Simulation summary

* tetragonal VSiSe in P4/nmm: rev-vdW-DF2 cell volume per atom 16.6 A^3/atom
* monoclinic Ag3LaGa2O6 in C2/m, uniaxial strain ε = -2% along [100]: DFT-PBEsol energy relative to the unstrained structure 2.433 meV per atom, uniaxial stress (+ tensile, − compressive) -2.808 GPa
* trigonal Mg7Bi2 in P-31m: HLE17 (remark: doubtful) DOS within ~0.2 eV of EF 0.451 states/eV per atom
* rhombohedral Ta2W5 in R-3m: DFT-HSE06 bulk modulus B 290 GPa
* rhombohedral Rb2GeSe2O8 in R-3m: DFT-r2SCAN cell volume per atom 15.5 A^3/atom
* zinc blende MgSe in F-43m, +3% biaxial strain parallel to (001): PET-OMat-S (machine-learned potential) cell volume per atom 27.4 A^3/atom
* Au6ZnGa in Cmmm: DFT (LDA) DOS within ~0.4 eV of EF 0.279 states/eV per atom
* Fe2In3 in P-3m1, -1% biaxial strain in the (0001) plane: DFT-PBEsol computed VBM–CBM gap 0.00 eV
* Li3CeSb2 in P-3m1, +1.2% shear strain between [11-20] and [1-100]: DFT-PBEsol reflectivity at 589 nm 44.23 %, refractive index at 589 nm 3.542, extinction coefficient κ (λ = 589 nm) 2.185, refractive index at 193 nm 0.901, extinction coefficient κ (λ = 193 nm) 2.261
* cubic Bi2Ge2O7 in Fd-3m, uniaxial strain ε = -1.2% along [001]: DFT-PBEsol cell volume per atom 11.9 A^3/atom
* monoclinic Pb3MoO6 in C2/m, -3% biaxial strain parallel to (001): DFT-PBEsol computed lowest direct band-gap energy E_dir 0.891 eV
* monoclinic GeH4 in C2/c: evGW0@PBEsol computed VBM–CBM gap 2.88 eV
* tetragonal CaIrFeGe2 in I-4m2: DFT-PBEsol cell volume per atom 16.9 A^3/atom
* tetragonal FeRu3 in I4/mmm: DFT-PBEsol (remark: not the ground state) enthalpy of formation 0.14 eV/atom
* ε-Fe, +3.6% shear deformation between [11-20] and [1-100]: r²SCAN+rVV10 DOS within ~0.2 eV of EF 1.160 states/eV per atom, average Fermi velocity 3.714 10⁵ m/s, energy relative to the unstrained structure 8.157 meV per atom, shear stress τ 7.274 GPa
* tetragonal Ni4Ag5 in I4/mmm: r²SCAN+rVV10 DOS within ~0.2 eV of EF 0.568 states/eV per atom, spin polarization ratio near the Fermi energy -48.36 %, maximum site-projected spin moment 0.637 μB
* monoclinic InB2NAsP in Pm: DFT-r2SCAN computed lowest direct band-gap energy E_dir 0.351 eV
* trigonal Ge4Si7C in P3m1, -1.5% biaxial strain parallel to (0001): DFT-PBEsol energy relative to the unstrained structure 5.580 meV per atom, direction-averaged in-plane stress σip (positive for tension) -3.034 GPa
* rhombohedral Mo3Ru4Zn in R-3m: PET-OMat-S (machine-learned potential) (remark: doubtful: the cell is unstable against strain in DFT) elastic modulus C11 355.9 GPa, elastic modulus C12 235.5 GPa, elastic modulus C13 156.8 GPa, elastic modulus C33 396.3 GPa, elastic modulus C44 -14.23 GPa
* monoclinic C5RuSe5 in C2/c: GW (G0W0@r²SCAN) computed VBM–CBM gap 2.18 eV
* rhombohedral Ba4ZrTaRu2O12 in R-3m: DFT-HSE06 maximum site-projected spin moment 1.164 μB
* stannite-type Cu2HgGeS4, -2% biaxial strain parallel to (110): DFT-HSE06 lattice parameter a 5.507 angstrom, lattice parameter c 10.39 angstrom, theoretical density 5.574 g/cm^3, mean nearest-neighbour distance 2.286 angstrom, distance from mercury to the closest atom in its first coordination shell 2.536 angstrom, d_max from Hg to its first coordination shell 2.557 angstrom; vs experimental value: unstrained Cu2HgGeS4 (low-temperature tetragonal, I-42m): density 5.5339 g/cm³ (calculated from X-ray cell); unstrained Cu2HgGeS4 (I-42m): a = 5.49 Å
* tetragonal Ta4Au in I4/m: DFT-HSE06 DOS within ~0.2 eV of EF 0.688 states/eV per atom
* orthorhombic Li2LaNi in Cmcm: DFT-PBEsol DOS within ~0.2 eV of EF 0.641 states/eV per atom